DFT results

DFT (r2SCAN) predicts that a (100)-oriented C11b NbSi2 surface (6.6 Å slab) has a density of states N(E) averaged over approximately EF ± 0.2 eV of 0.450 states/eV per atom.

DFT (LDA) gives a (001)-oriented rock-salt InP surface (Fm-3m) (11.1 Å slab) a density of states N(E) averaged over approximately EF ± 0.2 eV of 0.523 states/eV per atom.

DFT (r2SCAN) gives the (010) facet of titanium ruthenium oxide (TiRuO4) (Cmmm) (6.7 Å slab) a density of states N(E) averaged over approximately EF ± 0.2 eV of 0.062 states/eV per atom, a spin polarization near EF of -93.42 % and a max. atomic spin moment ms of 1.004 μB.

WC gives Fe2Co intermetallic (Fmmm) a density of states N(E) averaged over approximately EF ± 0.2 eV of 0.713 states/eV per atom, an average band velocity magnitude at EF of 3.745 10⁵ m/s, a spin polarization near EF of -33.09 % and a max. atomic spin moment ms of 2.537 μB.

DFT-PBEsol predicts that the (010) facet of hafnium titanium silicide (HfTiSi4) (Amm2) (3.6 Å slab) has a density of states N(E) averaged over approximately EF ± 0.2 eV of 0.969 states/eV per atom.

DFT-PBEsol predicts that a (110) film of CoHf (about 9 Å thick, with Al for the outermost Hf) has a density of states N(E) averaged over approximately EF ± 0.2 eV of 0.797 states/eV per atom, a spin polarization near EF of -12.69 % and a max. atomic spin moment ms of 0.603 μB.

DFT-PBEsol gives NiFe intermetallic (Pmmn) a density of states N(E) averaged over approximately EF ± 0.2 eV of 0.878 states/eV per atom, an average band velocity magnitude at EF of 2.838 10⁵ m/s, a spin polarization near EF of -51.73 % and a max. atomic spin moment ms of 2.495 μB. When NiFe (alloy, Fm-3m) is measured, the ordered moment is 2.6 μB (for Fe, neutron diffuse scattering).

DFT (r2SCAN) gives ZrNb2CN2 (Immm) a density of states N(E) averaged over approximately EF ± 0.2 eV of 0.326 states/eV per atom.

r²SCAN+rVV10 predicts that the (010) surface of PdAuSn8 (C222) (11.5 Å film) has a density of states N(E) averaged over approximately EF ± 0.2 eV of 0.414 states/eV per atom.

DFT-PBEsol predicts that a (110)-oriented V3GeN surface (Cmcm) (11.5 Å slab) has a density of states N(E) averaged over approximately EF ± 0.2 eV of 0.830 states/eV per atom.

DFT-PBE gives the (100) surface of FeCoB2 (Pmn21) (4.5 Å film) a density of states N(E) averaged over approximately EF ± 0.2 eV of 0.656 states/eV per atom, a spin polarization near EF of -29.72 % and a max. atomic spin moment ms of 1.929 μB.

DFT-PBE predicts that a film with its surfaces parallel to the (010) planes of Zn2Al3 intermetallic (parent-cubic {110} orientation, thickness of about 14 Å, with replacement of the outermost aluminum by tin) has a density of states N(E) averaged over approximately EF ± 0.2 eV of 0.332 states/eV per atom.